Ag2AuIn (P4/mmm), same cell size and shape as Pd2AuIn | MACE-MPA-0 (machine-learned potential) | lowest optical phonon at the zone centre (negative if imaginary) 76.26 cm⁻¹
TeO2 (Aea2) | PBEsol+D3(BJ) (remark: doubtful: it relaxed to a cell whose proportions differ from the given one's by over 8%) | calculated band gap 0.04 eV [lab value: TeO2 (amorphous): optical gap 3.79 eV (UV optical absorption)]
HfO2 (Pa-3) | HSE06 | volume 11.5 Å³ per atom [lab value: HfO2 (P21/c): volume 11.53 Å³/atom (diffraction)]
ZnInGaSe2STe (P1) | PBEsol | formation energy -0.54 eV per atom
LaYMn2Ru2P4 (C222) | PBEsol | longitudinal speed of sound in a polycrystal 6.158 km/s | transverse speed of sound in a polycrystal 3.644 km/s | elastic Debye temperature 484.0 K
Ba2SrWO6 (C2/m) | Hartree-Fock | volume 16.3 Å³ per atom
Ga2AlN3 (I-4m2), +1.6% uniaxial strain along [110] | PBEsol | volume 11.1 Å³ per atom
BeZn2SeTeS (Cm) | PET-OMat-S (machine-learned potential) | transverse speed of sound in a polycrystal 2.562 km/s | elastic Debye temperature 302.5 K
Sc3NiCu2 (Cmmm), +1.5% (001) biaxial strain | HSE06 | calculated band gap 0.00 eV
CoPt2Al4 (R-3m), -1.2% (0001) biaxial strain | PBEsol+DMFT | largest lasting moment of a d shell in the paramagnet 0.064 μB | largest instantaneous moment of a d shell 1.347 μB | mass enhancement of the quasiparticles 1.120
AuGeP (R3m) | BEEF-vdW | elastic Debye temperature 244.9 K
InGa2Al (R-3m) | PBEsol | resistivity times mean free path, ρλ (along c) 6.041 10⁻¹⁶ Ω m²
NaTlIn2Cl4 (P2/m) | r2SCAN (remark: doubtful) | hole mass (harmonic mean over directions) 0.391 m_e
MgMoCu2 (P4/mmm) | PET-OMat-S (machine-learned potential) | lowest optical phonon at the zone centre (negative if imaginary) 134.5 cm⁻¹
CsLaTe2 (R3m), under uniaxial strain of +1.2% in the [11-20] direction | HSE06 | calculated band gap 2.35 eV
T′-La2CuO4, +1% (110) biaxial strain | PET-MAD-S 1.6 (machine-learned potential) | energy relative to the unstrained cell 2.335 meV/atom | mean in-plane stress, positive in tension 2.614 GPa